SCAN predicts that LaScNi$_2$Al$_2$ [#164] has an average volume per atom of 18.7 Å3/atom.

DFT-PBEsol predicts that Sr$_2$CoIrIn$_4$ [#38] has an average volume per atom of 23.0 Å3/atom.

DFT (r2SCAN) predicts that TeSe$_3$O [#1] (biaxially strained by -2% in the (010) plane) has an average volume per atom of 27.0 Å3/atom.

DFT-PBEsol gives PbMgC2O6 [R-3] an average volume per atom of 11.6 Å3/atom.

DFT (r2SCAN) gives SrPd$_2$Pt$_2$Ag [#44] an average volume per atom of 18.5 Å3/atom.

As measured, GeS2 (I-42d) has a volume of 22.88 Å³/atom (diffraction). r2SCAN+D3(BJ) gives GeS$_2$ [#14] an average volume per atom of 24.3 Å3/atom.

DFT (r2SCAN) gives Hf$_2$ZrRh [#123] (-1.6% [110] uniaxial strain) an average volume per atom of 19.7 Å3/atom.

When unstrained Ti (P63/mmc) is measured, the volume is 17.66 Å³/atom (diffraction). DFT (r2SCAN) gives omega-phase Ti (-0.75% [0001] uniaxial strain) an average volume per atom of 16.9 Å3/atom.

hybrid DFT (HSE06) gives CuAlTe$_2$ [#122] an average volume per atom of 27.7 Å3/atom.

Measurements on unstrained MgSiO3 (Pbca) find a volume of 10.39 Å³/atom (diffraction). DFT-PBEsol gives MgSiO$_3$ post-perovskite (+1% [010] uniaxial strain) an average volume per atom of 8.2 Å3/atom.

hybrid DFT (HSE06) predicts that FeAl2 [Fddd] has an average volume per atom of 12.4 Å3/atom.

PET-OMAD-S (machine-learned potential) gives RbBr2 [I4/mmm] an average volume per atom of 38.6 Å3/atom.

r2SCAN+D4 predicts that Lu$_2$TeSeH$_2$ [#187] ((1,1) superlattice) has an average volume per atom of 16.7 Å3/atom.

r2SCAN+rVV10 gives Sc$_2$Zr$_2$FeRuCo$_2$ [#107] an average volume per atom of 15.7 Å3/atom.

vdW-DF3-opt2 gives SrS3 [Aea2] an average volume per atom of 24.3 Å3/atom.

r2SCAN+rVV10 gives K3YLu2Te6 [C2/m] an average volume per atom of 34.1 Å3/atom.

MS-B86bl predicts that InAl$_4$NAs$_4$ [#44] has an average volume per atom of 20.9 Å3/atom.

r2SCAN+D3(BJ)-ATM gives FrOsF$_6$ [#166] an average volume per atom of 19.3 Å3/atom.

When VPt (P4/mmm) is measured, the volume is 14.08 Å³/atom (diffraction). DFT (r2SCAN) predicts that L10 VPt has an average volume per atom of 14.0 Å3/atom.

DFT (r2SCAN) gives Pb4SnS3Se2 [I4mm] an average volume per atom of 27.6 Å3/atom.

SCAN gives TaMoC2 [P-6] an average volume per atom of 11.5 Å3/atom.

SCAN predicts that CaPtSiGe2 [I4mm] has an average volume per atom of 18.7 Å3/atom.

PET-OMat-S (machine-learned potential) predicts that 2H-AuAlO2 [P63/mmc] has an average volume per atom of 11.4 Å3/atom.

DFT-PBEsol predicts that Ca4SeTe3 [Cmmm] has an average volume per atom of 29.8 Å3/atom.

MACE-MPA-0 (machine-learned potential) predicts that Mg$_2$Cu$_3$P [#166] has an average volume per atom of 14.5 Å3/atom.

PET-OMAD-S+D3(BJ) (machine-learned potential) gives Cu$_2$ZnSnS$_3$Se [#1] an average volume per atom of 19.5 Å3/atom.

DFT (r2SCAN) gives HfAuGa [#216] an average volume per atom of 20.1 Å3/atom.

DFT (r2SCAN) predicts that MgAgGaS$_3$ [#8] has an average volume per atom of 22.0 Å3/atom.

OFR2 predicts that ordered Mg$_2$PtSn$_{0.5}$Ge$_{0.5}$ [#187] has an average volume per atom of 18.3 Å3/atom.

DFT-PBEsol predicts that CaSn$_2$ [#164] has an average volume per atom of 29.4 Å3/atom.

DFT (r2SCAN) gives ZrNiGeSi [Pmn21] an average volume per atom of 15.0 Å3/atom.

Experiment gives MoP (P-6m2) a volume of 14.35 Å³/atom (diffraction). r2SCAN-L predicts that MoP [Cmcm] has an average volume per atom of 14.3 Å3/atom.